Calculations on BaBe2Si2O7 in Pmn21 (start: r²SCAN) with G0W0@r²SCAN yield a minimum direct band gap Eg (G0W0 on r2SCAN) of 9.46 eV and a minimum direct gap minus fundamental gap from G0W0 on top of r2SCAN of 0.36 eV. With G0W0@r²SCAN, we obtain for 3R-MoS2 in R3m, rhombohedral (start: r²SCAN) a minimum direct band gap Eg (G0W0 on r2SCAN) of 2.27 eV and a minimum direct gap minus fundamental gap from G0W0 on top of r2SCAN of 1.12 eV. Calculations on ilmenite-type ZnTiO3 (start: r²SCAN) with G0W0@r²SCAN yield a minimum direct band gap Eg (G0W0 on r2SCAN) of 5.18 eV and a minimum direct gap minus fundamental gap from G0W0 on top of r2SCAN of 0.02 eV. Measurements on it find a band gap of 3.1 eV. Calculations on In4S3 in Pnnm (start: r²SCAN) with G0W0@r²SCAN yield a minimum direct band gap Eg (G0W0 on r2SCAN) of 1.24 eV and a minimum direct gap minus fundamental gap from G0W0 on top of r2SCAN of 0.02 eV. Calculations on CsTaS3 in P63mc, hexagonal (start: r²SCAN) with G0W0@r²SCAN yield a minimum direct band gap Eg (G0W0 on r2SCAN) of 1.49 eV and a minimum direct gap minus fundamental gap from G0W0 on top of r2SCAN of 0.00 eV. Calculations on brannerite-type ZnV2O6 (start: r²SCAN) with G0W0@r²SCAN yield a minimum direct band gap Eg (G0W0 on r2SCAN) of 4.04 eV and a minimum direct gap minus fundamental gap from G0W0 on top of r2SCAN of 0.02 eV. When it is measured, the smallest direct gap is 2.6 eV (powder, diffuse reflectance). With G0W0@r²SCAN, we obtain for ZnInAsTe in R3m, rhombohedral (start: r²SCAN) a minimum direct band gap Eg (G0W0 on r2SCAN) of 1.11 eV and a minimum direct gap minus fundamental gap from G0W0 on top of r2SCAN of 0.00 eV. With G0W0@r²SCAN, we obtain for alpha-P4S5 (start: r²SCAN) a minimum direct band gap Eg (G0W0 on r2SCAN) of 3.83 eV and a minimum direct gap minus fundamental gap from G0W0 on top of r2SCAN of 0.04 eV. Calculations on TlAcO3 in P21/m, monoclinic with G0W0@r²SCAN yield a minimum direct band gap Eg (G0W0 on r2SCAN) of 3.04 eV and a minimum direct gap minus fundamental gap from G0W0 on top of r2SCAN of 0.32 eV. With G0W0@r²SCAN, we obtain for GeAs2Se4 in R-3m (start: r²SCAN) a minimum direct band gap Eg (G0W0 on r2SCAN) of 0.75 eV and a minimum direct gap minus fundamental gap from G0W0 on top of r2SCAN of 0.00 eV. With G0W0@r²SCAN, we obtain for As2Te2S in R-3m, rhombohedral (start: r²SCAN) a minimum direct band gap Eg (G0W0 on r2SCAN) of 0.75 eV and a minimum direct gap minus fundamental gap from G0W0 on top of r2SCAN of 0.00 eV. Calculations on DySeF in P4/nmm, tetragonal (start: r²SCAN) with G0W0@r²SCAN (remark: 4f levels left out) yield a minimum direct band gap Eg (G0W0 on r2SCAN) of 2.29 eV and a minimum direct gap minus fundamental gap from G0W0 on top of r2SCAN of 0.00 eV. With G0W0@r²SCAN, we obtain for hexagonal SrNiO3 in P63/mmc, hexagonal (start: r²SCAN) a minimum direct band gap Eg (G0W0 on r2SCAN) of 2.98 eV and a minimum direct gap minus fundamental gap from G0W0 on top of r2SCAN of 0.18 eV. Calculations on Hf2(CN2)N2 in P-3m1, trigonal (start: r²SCAN) with G0W0@r²SCAN yield a minimum direct band gap Eg (G0W0 on r2SCAN) of 4.05 eV and a minimum direct gap minus fundamental gap from G0W0 on top of r2SCAN of 0.29 eV. Calculations on Ba2Cd(BO3)2 in C2/m (start: r²SCAN) with G0W0@r²SCAN yield a minimum direct band gap Eg (G0W0 on r2SCAN) of 5.88 eV and a minimum direct gap minus fundamental gap from G0W0 on top of r2SCAN of 0.00 eV. With G0W0@r²SCAN, we obtain for Ca3Co(CN)3 in P63/m, hexagonal (start: r²SCAN) a minimum direct band gap Eg (G0W0 on r2SCAN) of 2.42 eV and a minimum direct gap minus fundamental gap from G0W0 on top of r2SCAN of 0.35 eV. Calculations on Ba5Ga4Se10 in Fmm2, orthorhombic (start: r²SCAN) with G0W0@r²SCAN yield a minimum direct band gap Eg (G0W0 on r2SCAN) of 3.39 eV and a minimum direct gap minus fundamental gap from G0W0 on top of r2SCAN of 0.00 eV. Calculations on ZrS2 in P-3m1, trigonal (start: r²SCAN) with G0W0@r²SCAN yield a minimum direct band gap Eg (G0W0 on r2SCAN) of 2.40 eV and a minimum direct gap minus fundamental gap from G0W0 on top of r2SCAN of 0.81 eV. Calculations on Zn2SiSe4 in I-42m, tetragonal (start: r²SCAN) with G0W0@r²SCAN yield a minimum direct band gap Eg (G0W0 on r2SCAN) of 3.68 eV and a minimum direct gap minus fundamental gap from G0W0 on top of r2SCAN of 0.13 eV. Calculations on Zn2GeSiN4 in P21, monoclinic (start: r²SCAN) with G0W0@r²SCAN yield a minimum direct band gap Eg (G0W0 on r2SCAN) of 4.41 eV and a minimum direct gap minus fundamental gap from G0W0 on top of r2SCAN of 0.00 eV. Calculations on CsZr2I9 in P2/c, monoclinic (start: r²SCAN) with G0W0@r²SCAN yield a minimum direct band gap Eg (G0W0 on r2SCAN) of 3.34 eV and a minimum direct gap minus fundamental gap from G0W0 on top of r2SCAN of 0.08 eV. Calculations on zircon-type DyAsO4 (start: r²SCAN) with G0W0@r²SCAN (remark: 4f levels left out) yield a minimum direct band gap Eg (G0W0 on r2SCAN) of 7.16 eV and a minimum direct gap minus fundamental gap from G0W0 on top of r2SCAN of 0.00 eV. With G0W0@r²SCAN, we obtain for Y6MoO12 in R-3, rhombohedral (start: r²SCAN) a minimum direct band gap Eg (G0W0 on r2SCAN) of 4.36 eV and a minimum direct gap minus fundamental gap from G0W0 on top of r2SCAN of 0.06 eV. With G0W0@r²SCAN, we obtain for Ca2PO3N in Pnma (start: r²SCAN) a minimum direct band gap Eg (G0W0 on r2SCAN) of 6.51 eV and a minimum direct gap minus fundamental gap from G0W0 on top of r2SCAN of 0.00 eV.